crystal, space group, system, functional, remark, result, lab value
WC-type ruthenium monoboride, -, [11-20] axis strained uniaxially by +1.6%, DFT (r2SCAN), -, atomic volume 10.2 A^3/atom, -
Sn2InTe4, #10, -, r2SCAN+SOC, doubtful: it includes the strain energy of another functional's geometry, formation energy per atom -0.24 eV atom⁻¹, -
Mg2ZnAl, P21/m, P21/m order with 0% unlike pairs, r2SCAN-L, -, computed energy gap 0.00 eV, -
Bi2S3 (bismuth(III) sulfide), #167, -, DFT (PBEsol), -, incompressibility 55 GPa, "Bi2S3 (Pnma): bulk modulus 38.9 GPa (powder, pressure-volume equation of state)"
CrRuGa, P3m1, -, MACE-MPA-0 (machine-learned potential), -, incompressibility 169 GPa, -
HfNbMo2N4, #156, -, OFR2, -, electronic DOS in a window of about ±0.4 eV centered on the Fermi energy 0.488 states/eV per atom, -
La4PtO8, #65, at a pressure of 1.5 GPa, DFT (PBEsol), -, computed energy gap 1.71 eV, -
MnGaGe, #129, ε_biax = -1% in the (001) plane, DFT (PBEsol), -, atomic volume 14.3 A^3/atom, -
B-tantala, -, -, evGW@r2SCAN, -, computed energy gap 5.28 eV, Ta2O5 (phase not stated): band gap 4.0 eV (n-type)
Lu5FeAg4, #123, -, MACE-MPA-0 (machine-learned potential), without LO-TO splitting, highest optical phonon frequency at Γ 133 cm-1, -
rock-salt gallium(III) arsenide, #225, same cell size and shape as GaP, hybrid DFT (HSE06), -, incompressibility 143 GPa, "unstrained GaAs (zincblende, F-43m): bulk modulus 75.5 GPa (300 K)"
anti-CdCl2-type diyttrium carbide, -, +3.6% shear deformation between [0001] and [11-20], MACE-MPA-0 (machine-learned potential), -, ΔE vs. the undeformed cell 0.680 meV atom⁻¹; tangential stress 0.298 GPa, -
TaNb11, #71, -, DFT (PBEsol), -, atomic volume 17.5 A^3/atom, -
Mg2GaVO6, #146, -, DSH, -, computed min. direct gap 4.540 eV, -
FeAu3C6N6, #162, -, DFT (r2SCAN), -, computed energy gap 0.00 eV, -
ReAu3Cu, #15, -, DFT (r2SCAN), -, electronic DOS in a window of about ±0.2 eV centered on the Fermi energy 0.456 states/eV per atom; DOS spin polarization near E_F 21.85 %; largest on-site spin moment 1.825 μB, -
Be4CdTe5, #156, -, PET-MAD-S 1.6 (machine-learned potential), -, formation energy per atom -0.43 eV atom⁻¹, -
Cs2PoI6, #225, ε_biax = +1.5% in the (110) plane, DFT (r2SCAN), -, atomic volume 49.0 A^3/atom, unstrained Cs2PoI6 (Fm-3m): volume 45.52 Å³/atom (diffraction)
Si4GeSn3, P3m1, "+1.6% biaxial strain in the (0001) plane, other dimensions held", WC, -, electronic DOS in a window of about ±0.2 eV centered on the Fermi energy 0.034 states/eV per atom, -
Pb4CdS4Te, #87, "+1% [100] uniaxial strain, lateral dimensions fixed", DFT (r2SCAN), -, ΔE vs. the undeformed cell 0.685 meV atom⁻¹; uniaxial stress (tension positive) 0.899 GPa, -
Bi5SbS4Te5, #156, ε_biax = -1% in the (0001) plane, PET-OMat-S+D3(BJ) (machine-learned potential), -, atomic volume 29.4 A^3/atom, -
K2Cd2STeSe, #8, "+1.5% biaxial strain parallel to (001), zero out-of-plane strain", hybrid DFT (HSE06), -, average nearest-neighbor distance 2.782 angstrom; min. Se–1NN distance 2.732 angstrom; distance from Se to its farthest first-shell neighbor 2.750 angstrom, -
Ba3Ga4Ge2, #12, -, DFT (r2SCAN), -, electronic DOS in a window of about ±0.2 eV centered on the Fermi energy 0.389 states/eV per atom, -
Ca2FeRu3Si2P2, #45, -, mBEEF, -, electronic DOS in a window of about ±0.4 eV centered on the Fermi energy 0.490 states/eV per atom, -
O (oxygen), #67, -, DFT-LDA, -, incompressibility 19 GPa, "O2 (γ, Pm-3n): bulk modulus 2.24 GPa (54 K, calculated from measured elastic constants)"
Sr4Ru2CoNiSi4, Aem2, -, MACE-MPA-0 (machine-learned potential), -, formation energy per atom -0.53 eV atom⁻¹, -
Li2Ta2Se3S, #156, -, PET-OMAD-S (machine-learned potential), -, softest optical mode frequency at q = 0 (negative if unstable) 38.27 cm-1, -
Ga4B2As5Sb, P3m1, -, DFT-LDA, -, atomic volume 20.1 A^3/atom, -
Sc2PBi, #194, -, PET-OMat-S (machine-learned potential), -, incompressibility 73 GPa, -
MgCrH6, #148, -, hybrid DFT (HSE06), -, electronic DOS in a window of about ±0.2 eV centered on the Fermi energy 0.058 states/eV per atom; DOS spin polarization near E_F 0.09 %; largest on-site spin moment 2.910 μB, -
GaPdMn2N, #123, -, DFT (PBEsol), not the ground state, formation energy per atom -0.21 eV atom⁻¹, -
Ga2NAs, R3m, -, DFT-LDA, -, computed energy gap 0.00 eV, -